Simulation summary

formula; symmetry; case; measured; method; VBM depth below vacuum [eV]
CaMgGe; Pnma; (100) facet; -; DFT-r2SCAN; 2.10
Be8Sn8BiAs12P3; C2; (10-1) facet; -; DFT-r2SCAN; 4.87
K3CuS2; R-3c; (11-20) surface; -; DFT-r2SCAN; 2.70
CsC2N5; C2/c; (10-1) surface; -; DFT-r2SCAN; 7.11
hexagonal cadmium(II) telluride; -; (11-20) facet; CdTe (F-43m): ionisation energy 5.72 eV; DFT-r2SCAN; 5.57
scheelite-type strontium chromate(VI); -; (213) facet, NSP calculation; -; DFT-r2SCAN; 7.47
chalcopyrite cadmium tin diarsenide; I-42d; (110) facet; -; r2SCAN+rVV10; 5.18
In2SnTe; I-42d; (110) surface; -; r2SCAN+rVV10; 4.67
barium magnesium tantalum oxide; P63/mmc; (11-20) facet; -; DFT-r2SCAN; 5.93
LiAg26F27; Fm-3m; (100) facet; -; DFT-r2SCAN; 5.45
InAsS; P21/m; (100) facet; -; r2SCAN+rVV10; 4.57
rutile titanium(IV) oxide; P42/mnm; (110) facet; ionisation energy 8 eV ((110) face); DFT-r2SCAN; 7.70
Cs4CaI6; R-3c; (11-20) facet; -; r2SCAN+rVV10; 5.55
ordered Mg0.2Cd0.8S; I-4; (210) facet; -; r2SCAN+rVV10; 6.34
KCdAsO4; R-3; (0001) facet; -; DFT-r2SCAN; 5.65
alpha-Ga4GeO8; -; (20-1) facet; -; DFT-r2SCAN; 8.18
SrCa5O6; C2/m; (131) surface; -; DFT (LDA); 4.26
C3A; I4/mmm; (001) facet; -; DFT-r2SCAN; 4.42
Zn2Mo3O8; P63mc; (10-10) surface; Zn2Mo3O8 (P63mc): ionisation energy 6.3 eV (polycrystalline film, UPS); r2SCAN+U+rVV10; 4.72
Ca5P8; C2/m; (131) facet; -; DFT-r2SCAN; 4.36
Tl2GeSe3; P-1; (100) facet; -; r2SCAN+rVV10; 4.96
polonium(IV) oxide; Fm-3m; (311) facet; -; DFT-r2SCAN; 5.57
dittmarite-type KMnPO4·H2O; -; (010) facet; -; r2SCAN+U+rVV10; 3.81
Gd3YTa12O36; Cm; (010) facet; -; DFT-r2SCAN; 6.78